## AgCuIn2Se4 (I-4)
DFT-LDA results
energy of formation: -0.39 eV per atom

## NbZrSi (Ima2)
DFT (PBEsol) results
resistivity at 300 K: 28.2 μΩ cm

## AuKBr2 (P6_3/mmc), at the lattice parameters of KAuCl2
HISS+SOC results
theoretical smallest direct gap: 4.855 eV

## Cu2SrO2 (I4_1/amd), +2% strain applied along the [001] axis
GLLB-SC results
theoretical smallest direct gap: 3.302 eV
experimental value: unstrained Cu2SrO2 (I41/amd): band gap 3.3 eV

## Ga2BP3 (P3m1), -1.5% biaxial strain parallel to (0001)
MS2 results
energy relative to the unstrained cell: 5.684 meV/atom
mean in-plane stress, positive in tension: -3.470 GPa

## MgK2GeCl6 (R-3)
PET-OMat-S (machine-learned potential) results
lowest optical phonon at the zone centre (negative if imaginary): -27.77 cm⁻¹

## RhAcH6 (R-3m), -2% biaxial strain parallel to (0001)
r2SCAN+D3(BJ)-ATM+SOC results
energy relative to the unstrained cell: 3.816 meV/atom
mean in-plane stress, positive in tension: -3.129 GPa

## ordered Rb0.5K0.5SbS2 (C2), +1.6% biaxial strain parallel to (001)
HSE06 hybrid DFT results
theoretical band gap: 2.50 eV